DFT results

According to PBE0, InScN2 (P3m1) (P3m1 order with 38% unlike pairs) (remark: doubtful: it includes the strain energy of another functional's geometry) has an energy per atom referenced to the P3m1-ordered phase with 25% unlike pairs of 2.825 meV per atom. According to RPBE, ZnSe (under uniaxial strain of +2% in the [111] direction) has an energy difference ΔE with respect to the unstrained lattice of 2.466 meV per atom and a stress along the uniaxial loading direction (positive for tension) of 1.651 GPa. According to r²SCAN+rVV10, a 2D sheet of WSe<sub>2</sub> has an E<sub>vac</sub> − E<sub>CBM</sub> of 3.65 eV. According to PBEsol, Fe2RuNi (R-3m) has a cell volume per atom of 11.6 A^3/atom. At the HSE06@PBE level, SiO2 (Fddd) (+1% biaxial strain in the (001) plane) shows a calculated minimum vertical band gap of 7.489 eV. In experiments on unstrained SiO2 (P42/mnm), the optical gap is 8.75 eV (single crystal, 290 K, optical absorption threshold). At the MACE-MPA-0 (machine-learned potential) level, HfNiZn<sub>5</sub> (#123) shows a minimum optical phonon frequency ω<sub>min</sub> at the Γ point (imaginary modes negative) of 77.39 cm⁻¹. According to PBE, Li<sub>2</sub>MgHg (#225) has a cell volume per atom of 18.0 A^3/atom. According to PET-OMat-S (machine-learned potential), CoFe2Ni (P4mm) has a cell volume per atom of 11.3 A^3/atom. According to PBE+D3(BJ), Sn<sub>2</sub>S<sub>3</sub>Se (#156) has a heat of formation of -0.50 eV/atom. At the Stillinger-Weber (force field) level, a 2D sheet of MoSTe (ε<sub>biax</sub> = +3% in plane) (remark: without LO-TO splitting) shows an ω<sub>max</sub>(Γ) of 479 cm⁻¹. At the PBE level, Hg2SeTe (P3m1) shows a minimum optical phonon frequency ω<sub>min</sub> at the Γ point (imaginary modes negative) of 18.24 cm⁻¹. At the r2SCAN level, InGaSbCl (P3m1) (at 3 GPa) shows an average DOS within approximately ±0.2 eV of the Fermi level of 0.337 states/eV per atom.